Task: estimate the HSE06 with spin-orbit coupling result for zinc beryllium telluride (Zn3BeTe4) (P3m1, #156).
Answer: computed band gap 2.2 eV

Task: estimate the GW (G0W0@r2SCAN) result for CaMg3O4 (R-3m) (start: r²SCAN).
Answer: computed band gap 7.4 eV

Q: What does HSE06 hybrid DFT give for Bi2Hf31Ti11O88 (P1)?
A: The computed band gap is 1.8 eV.

Task: estimate the HSE06 hybrid DFT result for strontium palladium oxide (SrPd3O4) (Pm-3n, #223).
Answer: computed band gap 0.3 eV
In the lab, SrPd3O4 (Pm-3n) shows a band gap of 0.22 eV (cubic NaPt3O4-type, ceramic, transport measurements).

Task: estimate the DD-RSH-CAM with spin-orbit coupling result for BeZnGe2As4 (I-4).
Answer: computed band gap 1.2 eV

Q: What does HSE06 hybrid DFT give for magnesium nitride (Mg5N3) (Cmcm, #63)?
A: The computed band gap is 0.0 eV.

Task: estimate the r2SCAN+rVV10 result for Cs3Al2H3F6 (R-3c).
Answer: computed band gap 5.8 eV

Q: What does HSE06 hybrid DFT give for lithium magnesium oxide (Li6MgO4) (Fd-3m, #227)?
A: The computed band gap is 5.5 eV.

Q: What does HSE06 hybrid DFT give for In4GaAs5 (C2)?
A: The computed band gap is 0.5 eV.
In the lab, Ga0.2In0.8As (alloy, F-43m) shows a band gap of 0.51 eV (film, 300 K, direct; epitaxial single crystal on (100) GaAs, n = 1e17-1e18 cm-3, electroreflectance).

Q: What does r2SCAN meta-GGA give for Zr5Ga3 (P63/mcm)?
A: The computed band gap is 0.0 eV.
Measurements on it find a band gap of 0 eV (D8_8 (Mn5Si3 type), a metal, no gap).

Q: What does HSE06 hybrid DFT give for Al3AsSe3 (Cmc21, #36)?
A: The computed band gap is 2.6 eV.

Task: estimate the HSE06 hybrid DFT result for WMoTeSe3 (Pmn21, #31).
Answer: computed band gap 1.1 eV